Calculated properties

Formula; Symmetry; Functional; Incompressibility [GPa]; measured
copper tantalum telluride; P-43m; r2SCAN; 34; -
ThAl3; P63/mmc; r2SCAN; 89; -
hexagonal Mn3Ge; P63/mmc; r2SCAN; 70; bulk modulus 65.9 GPa (hexagonal kagome, antiferromagnetic, single crystal, 300 K, resonant ultrasound spectroscopy)
MnNi6Al; P4/mmm; r2SCAN; 192; -